We ran r²SCAN on VSb2 in I4/mcm and found that its minimum optical phonon frequency ω_min at the Γ point (imaginary modes negative) is 107.5 1/cm. When In₇AlP₈ (indium aluminum phosphide) in No. 216 is calculated with TASK, the computed Eg is 2.08 eV. When NbTi₅C₆ (niobium titanium carbide) in No. 164 is calculated with r2SCAN+SOC, the computed Eg is 0.00 eV. When Ti₂PdNi₃Al₂ intermetallic in No. 115 (+3% shear strain between [001] and [100]) is calculated with PBEsol, the computed Eg is 0.00 eV. When Ni₃Ga₂Al intermetallic in No. 123 is calculated with PBEsol, the basal-plane ρe-ph at room temperature is 8.889 μΩ·cm, the phonon resistivity ρph parallel to c at room temperature is 10.16 μΩ·cm, the λ is 0.391 and the mean free path of electrons at room temperature is 10.76 nm. We ran r²SCAN on Cs₂K₂ZnBi₂ intermetallic in No. 166 and found that its mean atomic volume is 49.7 Å^3/atom. When Na₂LaO₆I in No. 148 (+2% biaxial strain in the (11-20) plane) is calculated with MACE-MPA-0 (machine-learned potential), the mean atomic volume is 14.6 Å^3/atom. When LiPd2Sn in Fm-3m (on the lattice of ZrPd2Sn) is calculated with LDA, the minimum optical phonon frequency ω_min at the Γ point (imaginary modes negative) is 66.63 1/cm. When Rb2PdF2IBr in Pm is calculated with LDA, the computed Eg is 0.58 eV. When RbLi2ScP2 in P-3m1 is calculated with MACE-MPA-0 (machine-learned potential), the heat of formation is -0.80 eV per atom. When Ba₂Cd₃Ag intermetallic in No. 166 is calculated with PBEsol, the DOS near EF (about ±0.2 eV) is 0.880 states/eV per atom, the modulus of rigidity (Hill average) is 12.77 GPa, the VRH Young's modulus is 34.35 GPa, the elastic stiffness c11 is 50.00 GPa, the elastic stiffness c12 is 28.96 GPa and the elastic stiffness c13 is 30.04 GPa. When VIn3O4Cl4 in Fmm2 is calculated with rVV10, the mean atomic volume is 19.1 Å^3/atom. We ran PBEsol on Rb₂Te (rubidium telluride) in No. 129 and found that its minimum optical phonon frequency ω_min at the Γ point (imaginary modes negative) is 30.71 1/cm. When Pb₃GeS₃Se in No. 47 is calculated with r²SCAN, the minimum optical phonon frequency ω_min at the Γ point (imaginary modes negative) is -157.3 1/cm. We ran PBEsol on HfPb2 in P4/nmm (on the lattice of HfSb2) (remark: without LO-TO splitting) and found that its highest Γ-point phonon frequency is 163 1/cm. When CuSiAsS in No. 160 is calculated with TASK, the me* is 0.27 m_e. When CdBe₇S₅Se₃ in No. 156 is calculated with PBEsol, the minimum optical phonon frequency ω_min at the Γ point (imaginary modes negative) is 38.07 1/cm, the average high-frequency dielectric constant is 5.867, the isotropically averaged refractive index n(λ → ∞) is 2.422 and the birefringence Δn (ne − no) is 0.059. When CuPtF₆ (copper platinum fluoride) in No. 148 (-2% uniaxial strain along [0001]) is calculated with SevenNet-0 (machine-learned potential), the minimum optical phonon frequency ω_min at the Γ point (imaginary modes negative) is 98.88 1/cm. In the lab, unstrained PtCoO2 (delafossite 3R, R-3m) shows a band gap of 0 eV (metallic, no gap). When PtCoO₂ delafossite (+2.4% biaxial strain in the (0001) plane, other dimensions held) is calculated with HSE06, the computed Eg is 0.00 eV. We ran r²SCAN on AgCu₂VSe₄ (silver copper vanadium selenide) in No. 111 and found that its cell length a is 5.614 Å, its lattice parameter c is 6.081 Å, its density ρ is 5.213 g/cm3 and its mean distance to the closest neighbouring atom is 2.396 Å. We ran DD-r2SCANH on Zn7S3Te4 in Imm2 (+4.5% shear strain between [001] and [100]) and found that its computed Eg is 1.72 eV. We ran HSE06 on CrTaAs₂ (chromium tantalum arsenide) in No. 164 and found that its total magnetic moment per atom is 0.00 μB/atom. We ran r2SCAN+SOC on Hf4AuSiC2 in P-6m2 (on the lattice of Ta4AuSiC2) and found that its DOS near EF (about ±0.2 eV) is 0.391 states/eV per atom. When MgCdHgSe₃ (magnesium cadmium mercury selenide) in No. 8 is calculated with r²SCAN, the Se-site bond length averaged over the 4 nearest neighbours is 2.636 Å.